HSE06 hybrid DFT run on tetragonal CaCdO2 [No. 123] finished: net magnetic moment = 0.00 μB per atom
derived from HSE06, and from the study of self-trapping (r2SCAN, with the carrier's self-interaction removed) run on cubic Cs2CaGeCl6 [No. 225] finished: calculated band gap less the depth of the self-trapped hole's level = 2.53 eV
r2SCAN+U run on Mg3CdV4F16 [Cmmm] finished: volume = 12.2 Å³ per atom
r2SCAN meta-GGA run on orthorhombic NbW2B [No. 63], (170) surface plane finished: surface energy = 3.46 J/m²
r2SCAN+rVV10 run on CdZn3Ga4Sb4Te4 [Pm] finished: density = 5.67 g/cm³, energy above competing phases = 18 meV/atom, cohesive energy = 2.83 eV/atom
r2SCAN meta-GGA run on monoclinic NaPt8 [No. 12], (111) surface plane finished: work function = 4.82 eV
r2SCAN meta-GGA run on HfGeO4 [P21/c] finished: binding energy of a hydrogen-like donor = 36.7 meV, orbital radius of a hydrogen-like donor = 12.1 Å, static permittivity that screens a point charge = 16.0
r2SCAN meta-GGA run on trigonal Y6PtTe5 [No. 164], (01-14) surface plane (remark: on (01−14), next to Y) finished: barrier to splitting gaseous H2 in r2SCAN = 0.1 eV, barrier to splitting adsorbed H2 in r2SCAN = 0.27 eV, transition-state energy for splitting H2 in r2SCAN = 0.10 eV
HSE06 hybrid DFT run on monoclinic TlNdP2S7 [No. 14] (remark: 4f levels left out) finished: calculated band gap = 3.35 eV
r2SCAN meta-GGA run on orthorhombic La2OTe2 [No. 72], temperature: 1300, phases: crystal finished: volume of the crystal at 1300 K, by ab initio dynamics = 30.44 Å³ per atom
r2SCAN+U run on FeAsO4 [I-4] finished: volume = 17.8 Å³ per atom [experimental value: FeAsO4 (P21/c): volume 12.36 Å³/atom (diffraction)]
r2SCAN meta-GGA run on PrPt [Pnma] finished: shear modulus = 30 GPa, Young's modulus = 83 GPa
r2SCAN meta-GGA run on monoclinic Y8O10(O2)F2 [No. 12] finished: bulk modulus = 149 GPa
r2SCAN+rVV10 run on trigonal Li4CaLaSbTe2Se [No. 156], neutral Se vacancy (VSe), Se-rich chemical potentials finished: formation energy = 4.91 eV
HSE06 hybrid DFT run on rhombohedral NaAg3Ge4Si3S12 [No. 161] finished: calculated band gap = 3.25 eV
r2SCAN+rVV10 run on orthorhombic CaBe2As2 [No. 62], (101) surface plane finished: surface energy = 0.93 J/m²
r2SCAN meta-GGA run on cubic Y6In2O [No. 225] finished: density = 5.67 g/cm³, energy above competing phases = 58 meV/atom, cohesive energy = 4.59 eV/atom, states at Fermi level = 0.69 per eV per atom
r2SCAN, from the Fermi surface run on C14 W2Co3Si finished: mean plasma frequency = 2.90 eV
r2SCANh run on Al38VN39 [P31m] (remark: the magnetic order is undecided) finished: largest atomic moment = 1.49 μB, magnetisation = 0.03 T
r2SCAN meta-GGA run on monoclinic ordered SiSe0.5S1.5 [No. 15] finished: formation energy = -0.65 eV per atom
r2SCAN meta-GGA run on BIG (BIG) finished: formation energy = -1.53 eV per atom
r2SCAN+rVV10, against HSE06's band edges run on Th3SnO7 [P4/nmm], Y on Th's site finished: dopant acceptor level above the valence-band top = 0.42 eV, defect's deepest level, from the nearer band edge = 0.42 eV
r2SCAN meta-GGA run on rhombohedral Dy15SbO24 [No. 146] finished: volume = 14.9 Å³ per atom
r2SCAN+rVV10, with faces that a learned potential relaxed and DFT didn't run on tetragonal Cu2AuSbSe4 [No. 121] finished: formation energy of a 5 nm particle, from slabs that a learned potential relaxed and DFT didn't = -0.050 eV per atom